Simulation summary

formula & symmetry & case & theory & remark & result & measured \\
\hline
fluorite-type F2Sr & - & under 8 GPa pressure & PBE+D4 & - & frequency of the lowest Γ-point optical mode (negative values denote imaginary frequencies) 259.9 1/cm; mean electronic dielectric constant ε_∞ 2.298 & F2Sr (Fm-3m): electronic permittivity = 2.07 (on a single crystal) \\
trigonal Al2O6ScY & #164 & biaxially strained by -3% in the (0001) plane, cell otherwise fixed & LDA & - & electron band mass 1.08 m₀ & - \\
cubic AgF3Rb & #221 & relaxed from Cmmm & SevenNet-0 (machine-learned potential) & - & polycrystalline shear modulus in the Voigt-Reuss-Hill approximation 12.65 GPa; isotropic Young's modulus in the Voigt–Reuss–Hill (VRH) scheme 34.48 GPa; elastic tensor component C11 69.11 GPa; elastic tensor component C12 28.13 GPa; elastic tensor component C44 9.07 GPa; relative energy E_rel (reference: Pm-3m structure) 0.00 meV/atom & - \\
hexagonal CdGeIn2O6 & #187 & - & r²SCAN+D3(BJ) & - & mean atomic volume 13 Å³ per atom & - \\
Te-I & - & [1-100] axis strained uniaxially by -3% & PET-OMat-S+D3(BJ) (machine-learned potential) & - & frequency of the lowest Γ-point optical mode (negative values denote imaginary frequencies) 78.82 1/cm & - \\
trigonal OPb6 & #163 & -1% biaxial strain parallel to (0001) & revPBE & - & DOS near E_F (about ±0.4 eV) 0.444 states/eV per atom & - \\
hexagonal ordered Pd2Ge0.5Si0.5 & #187 & - & r²SCAN+rVV10 & - & DOS near E_F (about ±0.2 eV) 0.456 states/eV per atom & - \\
orthorhombic AlRu5Ta2Ti2 & #38 & [001] axis strained uniaxially by -2% & r2SCAN & doubtful & DOS near E_F (about ±0.2 eV) 0.287 states/eV per atom & - \\